With PBE+D3(BJ), we obtain for a neutral Bi vacancy in NaBiAsBr in R3m (28-atom cell, from the pure elements) (remark: doubtful) a formation energy of 3.03 eV.
With PBEsol, we obtain for a (11-20)-oriented ordered In0.4Ga0.6As surface in R3m (4.1 Å thick film) a conduction band minimum below the vacuum level of 3.71 eV.
With PBEsol, we obtain for Na5Ag3Se4 in P-43m an electron band mass of 0.09 m_0.
Calculations on LaY3Al4O12 in Im-3m with MACE-MPA-0 (machine-learned potential) (remark: doubtful: the cell and its end members may not have kept one structure) yield an energy relative to the composition-weighted average of LaAlO3 and YAlO3 in their Pm-3m forms of 2.579 meV per atom.
Calculations on ordered In0.5Ga0.25Al0.25Sb in I-42m with PBEsol yield a volume of 31.6 Å³ per atom.
With SevenNet-l3i5 (machine-learned potential), we obtain for ordered CdHg2SnTe3.5S0.5 in I4/mmm (remark: doubtful: the cell and its end members may not have kept one structure) an energy relative to the composition-weighted average of CdSnHg2Te4 and CdSnHg2S4 in their P4/mmm forms of 12.60 meV per atom.
Calculations on a (001)-oriented FeNi4 surface in Immm (6.1 Å thick film) with LDA yield a calculated band-gap energy of 0.00 eV.
Calculations on a (010)-oriented orthorhombic barium hydride surface (4.1 Å thick film) with PBE0 yield a calculated band-gap energy of 4.19 eV.
Calculations on Cu substituting for Ni in NiCo2SiGe in P-6m2 (under +1.5% of biaxial strain in the (0001) plane (on the ordered crystal's own axes), 1 in 6) with PBE yield a ΔE_sub of 0.84 eV.
Calculations on InSb3Te6 in Cm with PBE+D3 (remark: doubtful) yield a N(E) within ~0.2 eV of E_F of 0.085 states/eV per atom.
With PBE, we obtain for ordered W0.5Mo0.5S2 in Pmmn a calculated smallest valence-to-conduction band gap at the same k-point of 1.494 eV. Experiment gives W0.5Mo0.5S2 (alloy, P63/mmc) a smallest direct gap of 1.85 eV (photoluminescence).
Calculations on a (010)-oriented InGa2P2As surface in Cm (4.0 Å thick film) with HSE06@PBE yield a calculated smallest valence-to-conduction band gap at the same k-point of 2.624 eV.
Calculations on the (11-20) surface of layered LiCoO2 in R-3m (5.7 Å film) with PBE yield a WF of 4.40 eV. Measurements on LiCoO2 (R-3m) find a work function of 4.36 eV (p-type).
Calculations on B replacing C in Si7C in P-4m2 (1/4 substitution) with r²SCAN yield a N(E) within ~0.4 eV of E_F of 0.115 states/eV per atom.
Calculations on KSr2AsI2 in P-6m2 with RPBE+D3 yield a calculated smallest valence-to-conduction band gap at the same k-point of 1.257 eV.
Calculations on a neutral Zn-on-Mg antisite in MgZnO2 in R-3m (28-atom cell, from the pure elements) with PBE (remark: doubtful: it includes the strain energy of another functional's geometry) yield a formation energy of 2.86 eV.
With HSE06, we obtain for a slab cut parallel to the (001) plane of barium chloride (BaCl2) (thickness of about 9 Å, with substitution of the outermost Cl by Br) an ionization energy of 7.66 eV.
Calculations on a neutral Se-on-Ga antisite in a sheet of GaSe (64-atom cell) with LDA (remark: doubtful) yield a conduction band minimum below the vacuum level of 5.37 eV.
With PET-MAD-S 1.6 (machine-learned potential), we obtain for TiW in P21/m a volume of 16.2 Å³ per atom.
Calculations on C replacing N (next to 3 Nb and 3 Ta) in ordered Ta0.4Nb0.6N in P-6m2 (with 20% carbon) with PBE yield a N(E) within ~0.4 eV of E_F of 0.290 states/eV per atom.
Calculations on Br replacing Se (next to 2 Hf and 1 Zr) in ordered Hf0.5Zr0.5SSe in Pm (1/8 substitution) with PBE+D3(BJ) yield a ΔE_sub of -0.42 eV.
With PBE, we obtain for a (100)-oriented NbTi surface in Cmmm (9.7 Å thick film) a calculated band-gap energy of 0.00 eV.
With PBEsol, we obtain for a (010)-oriented ordered Ge0.5Si0.5O2 surface in Cc (13.3 Å thick film) (remark: doubtful: it includes the strain energy of another functional's geometry) a surface energy γ of 1.12 J m-2.
With PBE, we obtain for neutral Sb on the In site in InSbTe3 in P-1 (30-atom supercell) an average outward displacement of the defect's nearest neighbors of -0.051 angstrom and a largest displacement magnitude among host-lattice atoms of 0.369 angstrom.